Computed values

| crystal | symmetry | case | theory | remark | result | measured |
|---|---|---|---|---|---|---|
| Hg₃MgTe₄ | R3m | (11-20) slab, 11.5 Å thick | r²SCAN | - | IP 5.27 eV | - |
| Sn₂SrCs₂S₄ | C2/m | (100) slab, 7.9 Å thick | HLE16 | - | EA 3.15 eV | - |
| Pt₄MgCa₂Si₃ | P-4m2 | neutral Si_{Pt} (site 2 of 3), supercell size: 30 atoms, reference: pure elements | PBEsol | - | ΔEf 1.44 eV | - |
| Nb10AgAu | C2/m | - | PET-MAD-S 1.6 (machine-learned potential) | - | speed of sound (shear waves, polycrystal) 2.097 km s⁻¹; θD^el 268.9 K | - |
| Y2PdAg | P4/mmm | neutral Y vacancy, 32-atom cell | HSE06 | - | D(E) averaged from about 0.4 eV below to about 0.4 eV above EF 0.590 states/eV per atom | - |
| InAu₅Ca₄ | P4/mmm | (110) slab, 5.0 Å thick | r²SCAN | doubtful | D(E) averaged from about 0.2 eV below to about 0.2 eV above EF 0.498 states/eV per atom | - |
| SnCaN₂ | I-42d | - | HSE03 | - | calculated maximum gap around the Fermi energy 2.130 eV; calculated highest occupied to lowest unoccupied eigenvalue gap 2.130 eV | SnCaN2 (R-3m): band gap 2.3 eV (UV-vis diffuse reflectance) |
| MgH₂OCl₂ | Pnma | (001) slab, 16.9 Å thick | HSE06 | - | film thickness (nucleus to nucleus) 15.64 Å; shortest nearest-neighbor distance 0.963 Å | - |
| Li₂TiF₆ (lithium hexafluorotitanate) | P-31m | neutral V_{Li}, 27-site supercell | PBEsol | - | total spin magnetic moment of the cell 1 Bohr magnetons; maximum local spin moment 0.153 Bohr magnetons | - |
| MoTi₃C₄ | R-3m | - | mBEEF | - | D(E) averaged from about 0.4 eV below to about 0.4 eV above EF 0.275 states/eV per atom | - |
| MnP-type iridium monosilicide | Pnma | - | r²SCAN | - | a-axis lattice constant 5.537 Å; b 3.265 Å; lattice parameter c 6.254 Å; mass density 12.94 g cm⁻³; mean nearest-neighbour distance 2.404 Å; shortest nearest-neighbor distance 2.404 Å | a = 5.558, b = 3.211, c = 6.273 Å (diffraction, on the paper's own axes), density 13.1 g/cm³ |
| NiAl2Ru2 | P4/m | - | r²SCAN | - | E_form -0.55 eV/atom | - |
| MgNaSb | P4/nmm | Ag_{Mg}, substituted fraction x = 1/16 | r²SCAN | - | substitution energy 1.36 eV | - |
| Al₃CuRu₂ | P4/nmm | neutral V_{Al} (8-fold site), supercell size: 24 atoms, reference: pure elements | r²SCAN | - | ΔEf 2.42 eV | - |
| Pd₃Mn₂ | I4/mmm | (001) slab, 15.5 Å thick | PBEsol+SOC | not the ground state; doubtful: it includes the strain energy of another functional's geometry | surface energy per unit area 1.63 J/m² | - |
| SnCs₂Br₂Cl₄ | I4/mmm | I_{Br}, substituted fraction x = 1/8 | DD-r2SCANH | - | calculated highest occupied to lowest unoccupied eigenvalue gap 4.548 eV | - |
| Cu₄Pt₅W | P4/mmm | (110) slab, 3.9 Å thick | PBEsol | - | D(E) averaged from about 0.2 eV below to about 0.2 eV above EF 1.023 states/eV per atom | - |
| Zn₄Ge₄Te₃Se | P3m1 | - | LDA | - | E_form 0.05 eV/atom | - |
| BiYLa | I4/mmm | (001) slab, 8.9 Å thick | r²SCAN | - | mean nearest-neighbour distance 3.221 Å; film thickness (nucleus to nucleus) 5.960 Å; shortest nearest-neighbor distance 3.215 Å | - |
| Ni₃Pd | C2/m | (010) slab, 6.4 Å thick | PBEsol | - | D(E) averaged from about 0.2 eV below to about 0.2 eV above EF 1.732 states/eV per atom; spin polarisation near the Fermi level -76.37 %; maximum local spin moment 0.840 Bohr magnetons | - |
| AgMg₂GeTe₄ | I-42m | neutral V_{Ag}, supercell size: 32 atoms, reference: pure elements | PBEsol | - | ΔEf 0.09 eV | - |
| Rh₄Cr₃Mo | I4/mmm | (100) slab, 3.7 Å thick | r²SCAN | not the ground state; doubtful: the run may have ended in a false, metastable or unconverged electronic or spin state | spin polarisation near the Fermi level 37.37 % | - |
| Hf6Ti6AlIn3 | Fmm2 | - | PET-OMAD-S (machine-learned potential) | - | E_form -0.15 eV/atom | - |
| Ru₂ScP₂ | I4/mmm | neutral Arᵢ, supercell size: 25 atoms, reference: pure elements | PET-OMat-S (machine-learned potential) | - | ΔEf 7.47 eV | - |
| CuTeSe | P2₁3 | (001) slab, 9.4 Å thick | optPBE-vdW | - | D(E) averaged from about 0.2 eV below to about 0.2 eV above EF 0.744 states/eV per atom | - |
| orthorhombic MnNiGe | Pnma | (010) surface, 7.3 Å film | r²SCAN | - | surface energy per unit area 1.66 J/m² | - |
| chalcopyrite zinc tin antimonide | - | Cr_{Sn}, substituted fraction x = 1/8 | SevenNet-l3i5+D3(BJ) (machine-learned potential) | - | substitution energy 1.04 eV | - |
| BeSe (beryllium selenide) | P4/nmm | neutral V_{Be}, 64-site supercell | M06-SX | - | calculated maximum gap around the Fermi energy 2.947 eV; maximum local spin moment 0.215 Bohr magnetons | undoped BeSe (adamantine, F-43m): band gap 4.3 eV (300 K) |
| AuBe₁₂ | I4/mmm | Cu_{Au}, substituted fraction x = 1/4 | PBEsol | - | D(E) averaged from about 0.4 eV below to about 0.4 eV above EF 0.243 states/eV per atom | - |
| GaTi₃Zr₃Sb₂ | P-62m | neutral V_{Zr}, 27-site supercell | PBEsol | - | D(E) averaged from about 0.4 eV below to about 0.4 eV above EF 0.776 states/eV per atom | - |
| Sn₂ZnCdSb₄ | Ama2 | - | r²SCAN | - | D(E) averaged from about 0.4 eV below to about 0.4 eV above EF 0.137 states/eV per atom | - |
| Mg₂Hg₃CdO₆ | P1 | - | PBEsol | - | calculated energy band gap 0.00 eV | - |